Computed values

MACE-MPA-0 (machine-learned potential) run on MnB in I41/amd finished: V/N = 8 A^3/atom [observed: MnB (Pnma): volume = 8.59 Å³/atom (300 K, diffraction)]
PBEsol run on monoclinic Ta₂RuCN₂ in Pm finished: V/N = 11 A^3/atom
r2SCAN run on rhombohedral CsRhSeS in R3m finished: V/N = 24 A^3/atom
SevenNet-l3i5 (machine-learned potential) run on rhombohedral PdNi₂Si₄ in R3̄m finished: V/N = 14 A^3/atom